DFT-r2SCAN run on CuV₂ (#11) finished: G-modulus = 68 GPa, Young's modulus = 178 GPa
r²SCAN+rVV10 run on Mg₂Ni₃Si Laves phase, (01-12) slab, NM calculation finished: γ_surf = 2.08 J/m2
DFT-r2SCAN run on Ti5In (Cmmm) finished: G-modulus = 51 GPa, Young's modulus = 132 GPa
DFT-r2SCAN run on In₃Rh₄Sc (#229) finished: net magnetic moment μ = 0.00 Bohr magnetons per atom
DFT-r2SCAN run on cubic perovskite BaMoO₃ finished: incompressibility = 184 GPa
HSE06+D3 run on CaO₃Te (#59) finished: V/N = 14.7 A^3/atom [experiment: CaO3Te (P-1): volume 16.45 Å³/atom (275 K, diffraction)]
r²SCANh run on ordered In₀.₉₃₇₅Al₀.₀₆₂₅Sb (#8) finished: ΔE_f = -0.28 eV atom⁻¹
r²SCAN+D4 run on Y2C electride (R-3m), (10-14) surface finished: γ_surf = 1.04 J/m2
DFT-HSE06 run on O₃PdSr₂ (#71) finished: theoretical E_g^dir = 2.31 eV
DFT-r2SCAN run on HfN₆Zr₅ (#12) finished: degree of elongation of the equilibrium particle shape = 1, flatness of the crystal's equilibrium form = 1, Wulff-averaged surface energy = 1.58 J/m2, ΔE_f (5 nm particle) = -1.755 eV atom⁻¹, Wadell sphericity of the Wulff polyhedron = 0.81
DFT-r2SCAN run on Sr7Nb6O21 (R-3), (0001) surface finished: γ_surf = 0.78 J/m2
DFT-r2SCAN run on B₄Cr₂V (#71), NM calculation finished: density = 5.87 g/cm³, cohesive energy = 5.77 eV atom⁻¹, density of states at the Fermi level = 0.568 per eV per atom
the study of a defect in HSE06 (with r²SCAN+rVV10's lattice and size correction) run on arsenolite (As4O6) (Fd-3m), Br on O's site finished: donor ionisation energy E_C − E_D calculated with HSE06 = 2.59 eV, E_A − E_VBM of the defect (HSE06) = 2.84 eV, ionisation energy of the defect's deepest level with respect to the nearer band edge (HSE06) = 2.59 eV
DFT-r2SCAN run on Mn₂Sb₂Yb (#164), (10-12) slab finished: γ_surf = 0.74 J/m2
r²SCAN+rVV10 run on Cd₂In₂Se₅ (#160) finished: ΔE_f = -0.64 eV atom⁻¹
DFT-r2SCAN run on Fe₇Ni₂ (#164), point defect Neᵢ (remark: with the framework broken) finished: binding energy E_b of one inserted Ne atom = -7.88 eV
r²SCAN, against HSE06's band edges run on BaTi6O13 (P-1), Bi on Ti's site finished: donor transition level below the conduction band minimum = 2.05 eV, acceptor energy level E_A measured from the top of the valence band = 2.25 eV, depth ΔE of the deepest defect level from the closer of E_c and E_v = 2.05 eV
DFT-PBEsol run on HfN₆Zr₄ (#63) finished: incompressibility = 241 GPa
DFT-r2SCAN run on Pb₃Zr₅ (#193) finished: ΔE_f = -0.38 eV atom⁻¹ [experiment: formation enthalpy -404 kJ/mol (give or take 0.032, by direct synthesis calorimetry)]
DFT-r2SCAN run on La2WN3 (C2/m), neutral N vacancy, N-rich finished: ΔE_f = 2.74 eV
r²SCAN+rVV10 run on Ga₂NiZr₆ (#189) finished: theoretical bandgap energy = 0.00 eV
DFT-r2SCAN run on Ge2TeS (P21/m) finished: net magnetic moment μ = 0.00 Bohr magnetons per atom
HSE06+D3 run on AlSb15Br48 (Cm) finished: theoretical bandgap energy = 3.24 eV
the study of a defect in HSE06 (with r²SCAN+rVV10's lattice and size correction) run on alacranite (As₈S₉) (#13), point defect Sb_S finished: donor ionisation energy E_C − E_D calculated with HSE06 = 1.41 eV, E_A − E_VBM of the defect (HSE06) = 1.82 eV, ionisation energy of the defect's deepest level with respect to the nearer band edge (HSE06) = 1.05 eV